Simulation summary

Ti$_2$Ta$_2$S$_5$ (R3m, No. 160) by r2SCAN+D4, from the optical spectrum → Drude plasma energy ħω_p 1.87 eV
Zr$_6$RePb$_2$ (P$\bar{6}$2m, No. 189) by r2SCAN meta-GGA → calculated energy gap 0.00 eV
Ce$_3$GeO$_8$ (I$\bar{4}$2m, No. 121) by r2SCAN meta-GGA → ion-clamped dielectric constant 6.42, frequency of the lowest Γ-point optical mode 96 1/cm, frequency of the highest optical mode at the Γ point (LO–TO splitting included) 697 1/cm, mean polar phonon frequency 191 1/cm
Rb$_3$Li$_2$Zn$_2$Te$_7$ (C2/m, No. 12) by r2SCAN+rVV10 → ΔE$_f$ -0.83 eV per atom
Li$_2$SnF$_4$ (C2/m, No. 12) by r2SCAN+rVV10 → mean atomic volume 12.2 Å^3/atom
double perovskite Ba$_2$ScNbO$_6$ (Fm$\bar{3}$m, No. 225) by the Wannier-Mott model (on r2SCAN's masses and permittivity) → E$_b$ (Wannier-Mott) 0.267 eV, Wannier exciton Bohr radius a$_X$ 5.7 Å
NaI2O4F3 (C2/m) by r2SCAN meta-GGA → ion-clamped dielectric constant 3.05, frequency of the lowest Γ-point optical mode 54 1/cm, frequency of the highest optical mode at the Γ point (LO–TO splitting included) 897 1/cm, ω$_{min}$ of the polar optical modes 54 1/cm, static birefringence Δn(0) 3.27
TlPaO$_3$ (Pm$\bar{3}$m, No. 221) by r2SCAN meta-GGA → high-frequency dielectric constant ε$_∞$ (r2SCAN) 5.54
Mg$_3$NiPt$_2$Sn$_3$ (I$\bar{4}$m2, No. 119) by r2SCAN meta-GGA → net magnetic moment μ 0.00 Bohr magnetons per atom
Sr$_3$LaSbTe$_3$ (P4/mmm, No. 123) by r2SCAN+rVV10 → calculated Kane energy E$_P$ of the lowest direct interband transition 1.77 eV
CaMg2N2 (P-3m1) by r2SCAN meta-GGA (remark: without LO-TO splitting) → highest-frequency Γ mode without LO–TO splitting 514 1/cm
beta-MgAgSb (P4/nmm, No. 129) by GGA-PBEsol → intrinsic resistivity at 300 K 52.0 μΩ cm
tiemannite (HgSe) by GGA-PBEsol → calculated energy gap 0.00 eV; vs lab value: band gap 0.0 eV (zero-gap material)
NaHg (Pm$\bar{3}$m, No. 221) by r2SCAN meta-GGA → calculated energy gap 0.00 eV
Y$_3$Co$_6$Sn$_5$ (Immm, No. 71) by r2SCAN meta-GGA → ΔE$_f$ -0.33 eV per atom
LaCdAl (Imma, No. 74) by GGA-PBE → calculated energy gap 0.00 eV
ordered Na$_{0.5}$Li$_{2.5}$As (R$\bar{3}$m, No. 166) by r2SCAN, of the electrons alone, at long wavelengths → optical refractive index 2.661, double refraction 0.011
PbBr$_2$ (P$\bar{6}$2m, No. 189) by r2SCAN meta-GGA → ion-clamped dielectric constant 6.22
InSeBr (C2/m, No. 12) by HSE06 hybrid DFT → calculated energy gap 2.25 eV
CsLi$_2$BaCl$_5$ (P4/mmm, No. 123) by HSE06 hybrid DFT → calculated direct band gap 6.39 eV
I$_2$O$_5$ (C2, No. 5) by r2SCAN meta-GGA → maximum zone-center phonon frequency without the nonanalytic correction 828 1/cm, dominant Raman peak position (120–400 cm⁻¹ window) 175 1/cm, Raman efficiency of the most intense line between 120 and 400 cm⁻¹ 215.5 10⁻⁹ per cm and steradian, combined scattering efficiency of all Raman peaks from 120 to 400 cm⁻¹ (longitudinal optical phonons omitted) 1059.2 10⁻⁹ per cm and steradian, Raman area ratio A$_{peak}$/A$_{total}$ (strongest peak within 120–400 cm⁻¹ over full spectrum) 5 %; vs lab value: I2O5 (P21/c): highest zone-centre phonon 834 cm⁻¹ (Raman spectroscopy)
BaY$_2$Te$_4$ (Pnma, No. 62) by perturbation theory for the dielectric response (r2SCAN) → ε$_∞$ (polaron model input) 7.52
Mo$_3$Si$_4$ (I4/mmm, No. 139) by GGA-PBEsol → calculated density 7.00 g/cm³, DOS at the Fermi level 0.24 per eV per atom
Y$_8$Ru$_4$N$_3$ (P4mm, No. 99) by r2SCAN+rVV10 → maximum plasma frequency over all directions 3.15 eV, difference between the maximum and minimum plasma frequencies 2.47 eV
MgCuAs (P4/nmm, No. 129) by r2SCAN, harmonic → mean force constant of Cu (r2SCAN) 51 N/m
BaTaO2N (Pmc21) by HSE06 hybrid DFT → calculated direct band gap 2.35 eV
Li(NH$_3$)Cl (Cmc2$_1$, No. 36) by HSE06 hybrid DFT → calculated direct band gap 6.44 eV
K$_2$TeO$_3$ (P$\bar{3}$, No. 147) by r2SCAN meta-GGA → calculated Kane energy E$_P$ of the lowest direct interband transition 0.70 eV
Tl$_2$As (P$\bar{6}$2m, No. 189) by GGA-PBEsol → calculated density 10.09 g/cm³, DOS at the Fermi level 0.49 per eV per atom
Nd6Ti8O25 (Cmc21) by r2SCAN meta-GGA (remark: 4f moments left out) → net magnetic moment μ 0.00 Bohr magnetons per atom
ordered SnTe$_{0.5}$Se$_{0.5}$ (Pmn2$_1$, No. 31) by r2SCAN+rVV10 → mean atomic volume 29.9 Å^3/atom
RaThO3 (P4/mbm) by Slack's formula on r2SCAN's elastic constants → phonon thermal conductivity at room temperature (Slack model) 6.3 W m-1 K-1